First-principles data

When R8 Si (space group R-3) (at 5 GPa) is calculated with SCC-DFTB (tight binding), the volume is 17.4 Å³ per atom. Experimentally, Si (Fd-3m) at ambient pressure has a volume of 20.02 Å³/atom (diffraction).
We ran rVV10 on WSeTe (space group P63mc, #186) and found that its formation energy is -0.19 eV per atom.
When intermetallic Ag11CuSn4 (space group Fmm2, #42) (+1.5% biaxial strain in the (010) plane) is calculated with DFT-PBE, the volume is 19.4 Å³ per atom.
When Hf4TiC2N3 (space group R3m, #160) (-1.5% uniaxial strain along [0001]) is calculated with DFT (r2SCAN), the density of states within about 0.2 eV of the Fermi level is 0.241 states/eV per atom, the energy relative to the unstrained cell is 3.687 meV/atom and the uniaxial stress, positive in tension is -6.812 GPa.
When intermetallic PdNi3 (space group Cmmm, #65) (-3.6% biaxial strain in the (100) plane) is calculated with MACE-MPA-0 (machine-learned potential), the energy relative to the unstrained cell is 36.68 meV/atom and the mean in-plane stress, positive in tension is -13.47 GPa.
We ran MACE-MPA-0+D3(BJ) (machine-learned potential) on MgSiO3 (space group C2/m, #12) (remark: without LO-TO splitting) and found that its highest zone-center phonon frequency is 973 cm⁻¹. Experiment gives MgSiO3 (R-3) a highest zone-centre phonon of 802 cm⁻¹ (powder, 293 K, Raman spectroscopy).
When the manganese vanadium arsenide MnVAs2 (space group P-3m1, #164) (on the lattice of MnVSb2) is calculated with DFT-PBE, the theoretical band gap is 0.00 eV.
We ran DFT-PBE on the zirconium cobalt silicide ZrCo3Si4 (space group Pmm2, #25) and found that its volume is 13.0 Å³ per atom.